Within r²SCAN+U, the silver copper oxide AgCuO2 (P2/m) is found to have an atomic volume of 12.6 Å3/atom. As measured, AgCuO2 (R-3m) has a volume of 12.39 Å³/atom (diffraction).

Within HSE, the zinc nickel oxide Zn2Ni9O13 (C2/m) is found to have a theoretical electronic band gap of 0.00 eV.